Computed values

1. Zr2Be2Cl (space group P6_3/mmc): r²SCAN volume per atom 16 Å^3/atom
2. PdMo13S26 (space group R3): HSE06+D3 volume per atom 17 Å^3/atom
3. tristrontium diphosphide (space group Ia-3): HSE calculated E_gap 2.0 eV
4. VF2 (space group Pnma): r²SCAN volume per atom 13 Å^3/atom [measured: VF2 (P42/mnm): volume 12.44 Å³/atom (diffraction)]
5. Cu17GaP9 (space group I-4m2): r²SCAN calculated E_gap 0.0 eV
6. Pt4CuB2 (space group P-3m1), (0001) surface: r²SCAN E_vac − EF 5.3 eV
7. Sc3RhO6 (space group R-3): r²SCAN shear elastic modulus 73 GPa, Young's modulus 193 GPa
8. CoPt2Cu (0001) surface (space group R-3m): RPBE (remark: on the Cu side of (0001), next to Cu, at a higher saddle than the lowest, with the bond at 1.77 Å) ETS for O2 dissociation in RPBE -0.46 eV
9. SrScSb (space group P4/nmm): r²SCAN+rVV10 volume per atom 30 Å^3/atom
10. ordered Cd0.5Zn0.5O (space group Pna2_1): r²SCAN crystal density 6.28 g/cc, signed distance to the hull of all other phases (positive above) 40 meV per atom, cohesive energy (E_coh) 3.44 eV atom⁻¹
11. YPt2B (space group P6_222): r²SCAN shear elastic modulus 55 GPa, Young's modulus 149 GPa
12. LaZnSbO (110) surface (space group P4/nmm): r²SCAN r2SCAN E_ads(H2, molecular) -0.10 eV
13. wurtzite beryllium telluride: r²SCAN+rVV10 calculated direct gap Eg^dir 3.20 eV [measured: BeTe (F-43m): smallest direct gap 4.1 eV (298 K)]
14. GaMoTe2Se (space group R3m): r²SCAN+rVV10 magnetization M 0.0 μ_B/atom
15. BaAgCuGeS4 (space group C2), carriers: holes: HSE06 with spin-orbit coupling where it matters, averaged at 300 K, over all directions ⟨mh*⟩ (HSE06) 0.63 m0
16. thorium monosilicide (112) surface (space group I4_1/amd): r²SCAN+rVV10 E_surf 1.3 J/m2
17. PrPt (102) surface (space group Pnma): r²SCAN E_vac − EF 3.0 eV
18. ZrRu3Al2 (space group Cmmm), (311) surface: r²SCAN (remark: on (311), next to Al, Ru and Zr) activation barrier Ea for dissociative adsorption of N2(g) calculated with the r2SCAN functional 0.33 eV, Ea(N2* dissociation, r2SCAN) 1.61 eV, ETS(N2 dissociation, r²SCAN) 0.33 eV, energy of dissociatively adsorbed N2 with adjacent fragments, using the r²SCAN functional -0.67 eV
19. ScTiW2 (space group P4/nmm): r²SCAN crystal density 10.45 g/cc, cohesive energy (E_coh) 6.13 eV atom⁻¹, total density of states (TDOS) at EF 0.569 per eV per atom
20. La3CBi (space group Pnma), (011) surface: r²SCAN E_vac − EF 2.1 eV
21. NaCa3Hf4N8 (space group R-3m): r²SCAN ΔHf -1.6 eV atom⁻¹
22. ε-InSe (space group P-6m2): HSE calculated direct gap Eg^dir 0.99 eV, calculated electronic band gap Eg with SOC included 0.96 eV [measured: band gap 1.31 eV (4 K, near-band-edge photoluminescence peak)]
23. Rb2Ge2Se5 (space group I-42m): r²SCAN+rVV10 minimum energy separation to the next conduction band for states near the CBM 0.27 eV, electron effective mass in the lightest direction 0.43 m0, heaviest principal electron mass 0.52 m0, splitting between the spin-up and spin-down conduction band minima 0.00 eV, energy separation to the next conduction band at the CBM 0.39 eV, minimum energy spacing between the highest and second-highest valence bands near the band edge 0.15 eV
24. MnSiAsSe (space group I4/m): r²SCAN magnetization M 0.0 μ_B/atom